Crystal	Space group	Theory	Mean atomic volume [A^3/atom]	experiment
AgGaSe2	P-4m2	HSE06	25.1	AgGaSe2 (I-42d): volume = 24.26 Å³/atom (diffraction)